Simulation summary

tetragonal Na2MnSnTe4 (P-4) by TASK → mean electron effective mass 1.25 m_e
monoclinic SiS2 (C2/c) by MACE-MPA-0 (machine-learned potential) → volume 23.0 Å³/atom; vs measured: SiS2 (I-42d): volume 21.34 Å³/atom (diffraction)
trigonal Hg3SiS2F6 (P-3m1) by SevenNet-l3i5+D3(BJ) (machine-learned potential) → formation energy -1.84 eV/atom
TiSe2, sheet by PET-OMat-S (machine-learned potential) → lowest optical phonon at the zone centre (negative if imaginary) 52.30 cm⁻¹
trigonal NbMo3S7Se (P3m1) by HSE06+D3(BJ) → calculated band gap 0.00 eV
Pd4CuIn (C2/m) by WC → density of states within about 0.2 eV of the Fermi level 0.455 states/eV per atom
trigonal CaRhO6Br (P312), constrained to the SrRhO6Br lattice by MACE-MPA-0+D3(BJ) (machine-learned potential) → shear modulus (Hill average) 25.45 GPa, Young's modulus (Hill average) 63.86 GPa, elastic constant C11 115.3 GPa, elastic constant C12 41.59 GPa, elastic constant C13 14.11 GPa, elastic constant C33 55.84 GPa
orthorhombic Ti3InO (Cmcm) by r²SCAN → lattice constant a 3.060 Å, lattice constant b 11.09 Å, lattice constant c 8.801 Å, density 6.102 g/cm³, mean distance to the nearest neighbour 2.231 Å
orthorhombic Mg5MnPt6 (Immm) by SevenNet-0 (machine-learned potential) (remark: not the ground state; without LO-TO splitting) → highest zone-center phonon frequency 298 cm-1
tetragonal Ga4P3Bi (I-42m) by HLE17 → calculated smallest direct gap 0.686 eV
trigonal Pt2PdNi3 (P3m1) by rMS-RPBEl (remark: doubtful: it includes the strain energy of another functional's geometry) → formation energy -0.02 eV/atom
RbKNaSb (P63mc) by PET-MAD-S 1.6+D3(BJ) (machine-learned potential) → volume 38.6 Å³/atom
rhombohedral BC2V6 (R-3), biaxially strained by +1% in the (0001) plane by BEEF-vdW → density of states within about 0.2 eV of the Fermi level 0.862 states/eV per atom
tetragonal Cs2TeO2F4 (I4/mmm) by r²SCAN (remark: doubtful: two programs disagree under PBEsol) → volume 21.6 Å³/atom
orthorhombic CdSr2RhO5 (Immm), biaxially strained by -0.75% in the (001) plane by HSE06 → calculated band gap 0.00 eV
rhombohedral TaSe2 (R-3m) by r²SCAN+rVV10 → density of states within about 0.2 eV of the Fermi level 0.531 states/eV per atom, mean Fermi velocity 5.061 10⁵ m/s